Simulation summary

| crystal | space group | case | experiment | method | remark | calculated energy band gap [eV] |
|---|---|---|---|---|---|---|
| LaBiSc2O6 | I-42m | - | - | PBEsol | - | 2.22 |
| CaMgZn4As4 | P2/m | +2.25% shear strain between [100] and [010] | - | PBEsol | doubtful: the gap is so narrow that the bands may be crossed or inverted | 0.07 |
| NiAl2 | P21/m | applied [100]–[010] shear of +1.12% | - | r²SCAN | - | 0.00 |
| cubic ZrO2 | Fm-3m | - | band gap 5.8 eV (cubic fluorite, indirect) | GW (G₀W₀@PBE) | - | 4.78 |
| SiGe | Pmma | -2% equibiaxial strain in (010) | Si0.5Ge0.5 (alloy, amorphous): optical gap 1.45 eV (film, hydrogenated a-Si,Ge:H, about 50 at.% Ge, glow discharge, Tauc plot) | HSE06 | doubtful: the step to a band edge, which was taken from another method's bands, may not hold here | 0.75 |
| HfSSe | C2/m | - | - | HSE06 | - | 1.09 |
| TiWRu2N2 | P4mm | - | - | SCAN | - | 0.00 |
| LiZnP | F-43m | +0.5% [001] uniaxial strain | unstrained LiZnP (F-43m): band gap 2.04 eV (optical measurement at room temperature) | GW (G₀W₀@PBE) | - | 1.76 |